DFT results

Compound & Symmetry & System & measured & Method & Remark & Result \\
\hline
La$_5$Sn$_3$ intermetallic & P6$_3$/mcm, #193 & - & - & r²SCAN & without LO-TO splitting & highest Γ-point phonon frequency 134 cm⁻¹ \\
In$_2$Ga$_3$AlN$_6$ (indium gallium aluminum nitride) & P3m1, #156 & - & - & PET-MAD-S 1.6 (machine-learned potential) & - & formation enthalpy -0.6 eV/atom \\
ordered In$_{0.6}$Ga$_{0.4}$P & I$\bar{4}$m2, #119 & -2.4% uniaxial strain parallel to [100] & - & GGA-PBE & - & average volume per atom 24 Å³/atom \\
VAl$_3$O$_6$ (vanadium aluminum oxide) & R3, #146 & ε$_{biax}$ = +1% in the (0001) plane & - & PET-OMat-S+D3(BJ) (machine-learned potential) & - & average volume per atom 9 Å³/atom \\
CsAgF$_3$ perovskite & I4/mcm, #140 & ε$_{biax}$ = +1.5% in the (001) plane & unstrained CsAgF3 (I4/mcm): volume 17.94 Å³/atom (diffraction) & GGA-PBE & - & average volume per atom 19 Å³/atom \\
ordered Ga$_{1.5}$Al$_{1.5}$N$_2$P & Cm, #8 & ε$_{biax}$ = -2.4% in the (001) plane & - & PET-MAD-S 1.6 (machine-learned potential) & - & average volume per atom 13 Å³/atom \\
Au$_4$Zn intermetallic & R$\bar{3}$m, #166 & ε$_{biax}$ = +1.2% in the (0001) plane & - & MACE-MPA-0 (machine-learned potential) & - & E$_{strain}$ 1.643 meV atom⁻¹; mean in-plane stress (negative in compression) 1.214 GPa \\
θ-Al2O3 & C2/m & +0.5% uniaxial strain along [010] & unstrained Al2O3 (C2/m): volume 9.37 Å³/atom (diffraction) & rigid-ion Morse (force field) & - & average volume per atom 9 Å³/atom \\